Calculations on cobalt monoaluminide (R-3m, rhombohedral) (+1.5% uniaxial strain along [11-20]) with LAK yield a magnetic moment per atom of 0.75 μ_B/atom.

With DFT (r2SCAN), we obtain for Fe3Ni2 (Immm) a magnetic moment per atom of 1.96 μ_B/atom. Experiment gives Fe0.6Ni0.4 (alloy, Fm-3m) a saturation moment per atom of 1.673 μB (5 K, SQUID magnetometry).

With RPBE, we obtain for Zr2VRu3Si3 (Amm2, orthorhombic) (+3.6% shear strain between [100] and [010]) a magnetic moment per atom of 0.16 μ_B/atom.

Calculations on Fe2CoPd2 (I4mm, tetragonal) with DFT-LDA yield a magnetic moment per atom of 1.54 μ_B/atom.

With PBE+U, we obtain for Cs3Mn2NiO6 (P1, triclinic) a magnetic moment per atom of 0.25 μ_B/atom.

With PBE+U, we obtain for Ni3AlB6O15 (R3, rhombohedral) a magnetic moment per atom of 0.12 μ_B/atom.

With DFT (PBEsol), we obtain for MnGa2PbO6 (R-3, rhombohedral) (at 3 GPa) a magnetic moment per atom of 0.30 μ_B/atom.

Calculations on vanadium(IV) oxide (I41/amd, tetragonal) (at 3 GPa) with PBE+U yield a magnetic moment per atom of 0.33 μ_B/atom.